* tetragonal CoSc₂ in I4/mcm, no. 140: DFT-PBEsol formation energy from the elements -0.26 eV atom⁻¹; vs lab value: formation enthalpy -80.2 kJ/mol (give or take 0.02, by direct synthesis calorimetry)
* tetragonal Pb₂ScNbO₆ (lead scandium niobate) in P4/mmm, no. 123: DFT-HSE06 (remark: doubtful: it includes the strain energy of another functional's geometry) formation energy from the elements -2.29 eV atom⁻¹
* Pd3TeSe5 in R3: DFT-r2SCAN formation energy from the elements -0.31 eV atom⁻¹
* tetragonal NiPdSi in P4/nmm, no. 129: DFT-HSE06 formation energy from the elements -0.77 eV atom⁻¹
* hexagonal Al₃Mo₄ in P6/mmm, no. 191: DFT-r2SCAN formation energy from the elements -0.16 eV atom⁻¹
* L12 MnNi₃: DFT-PBEsol formation energy from the elements -0.09 eV atom⁻¹
* Cs2SrMgBi2 in P-4m2: DFT-HSE06 formation energy from the elements -0.68 eV atom⁻¹
* MgAcGeBr in R-3m: r2SCAN+D3(BJ) formation energy from the elements -1.32 eV atom⁻¹
* CaInSeS in R3m: PET-MAD-S 1.6 (machine-learned potential) formation energy from the elements -1.35 eV atom⁻¹
* tetragonal Al₃GeLa in I4mm, no. 107: DFT-HSE06 formation energy from the elements -0.44 eV atom⁻¹
* Mg2Ge4S3Se3 in Cm: TM (remark: doubtful: it includes the strain energy of another functional's geometry) formation energy from the elements -0.57 eV atom⁻¹
* orthorhombic InPdSb in Fmmm, no. 69: DFT-r2SCAN formation energy from the elements -0.29 eV atom⁻¹
* orthorhombic Cu₃S₂Te₂V in Cmm2, no. 35: DFT (LDA) (remark: doubtful: it includes the strain energy of another functional's geometry) formation energy from the elements -0.37 eV atom⁻¹
* tetragonal Hf₃PdRu₂ in P4/mmm, no. 123: r2SCAN+rVV10 (remark: doubtful: it includes the strain energy of another functional's geometry) formation energy from the elements -0.79 eV atom⁻¹
* tetragonal S₃SeZn₄ in I4/mmm, no. 139: LAK formation energy from the elements -0.65 eV atom⁻¹
* monoclinic Bi₂La₂PSbY₂ in P2/m, no. 10: PET-OMAD-S (machine-learned potential) formation energy from the elements -1.09 eV atom⁻¹
* orthorhombic Au₃PtRu₂V₂ in Fmmm, no. 69: DFT-PBEsol formation energy from the elements -0.01 eV atom⁻¹
* GaB2Sb3 in P3m1: DFT-r2SCAN formation energy from the elements 0.29 eV atom⁻¹
* Cu7Ge in Fm-3m: AM05 formation energy from the elements -0.01 eV atom⁻¹
* hexagonal Ag₃DyGa₂ in P6/mmm, no. 191: MACE-MPA-0 (machine-learned potential) formation energy from the elements -0.22 eV atom⁻¹
* orthorhombic ScZnZr₄ in Cmmm, no. 65: DFT-r2SCAN formation energy from the elements -0.06 eV atom⁻¹
* orthorhombic AsAuRb₂ in Cmcm, no. 63: AM05 formation energy from the elements -0.43 eV atom⁻¹
* Zr2NbMoN4 in Pmm2: DFT-r2SCAN formation energy from the elements -1.33 eV atom⁻¹
* tetragonal HNaRb₂Te in P4/mmm, no. 123: DFT-HSE06 formation energy from the elements -0.66 eV atom⁻¹
* rhombohedral KO₂Tl in R3m, no. 160: DFT-r2SCAN formation energy from the elements -1.18 eV atom⁻¹
* orthorhombic Ba₃La in Pmm2, no. 25: DFT-HSE06 formation energy from the elements 0.18 eV atom⁻¹
* HfPd2Mn in I4/mmm: DFT-r2SCAN formation energy from the elements -0.59 eV atom⁻¹
* AuCu in I41/amd: DFT-HSE06 (remark: doubtful: it includes the strain energy of another functional's geometry) formation energy from the elements -0.07 eV atom⁻¹; vs lab value: AuCu (P4/mmm): formation enthalpy -17.99 kJ/mol (320 K, liquid tin solution calorimetry)
* cubic Ba₂InO₆P in Fm3̄m, no. 225: SevenNet-0 (machine-learned potential) formation energy from the elements -2.19 eV atom⁻¹
* cubic Mo₂WZr in Fm3̄m, no. 225: DFT-HSE06 (remark: doubtful: it includes the strain energy of another functional's geometry) formation energy from the elements 0.03 eV atom⁻¹
* trigonal As₂F₂O₆Ti in P3̄, no. 147: SCAN+rVV10 formation energy from the elements -2.12 eV atom⁻¹
* In4BiSb3S4 in P1: r2SCAN+rVV10 formation energy from the elements -0.47 eV atom⁻¹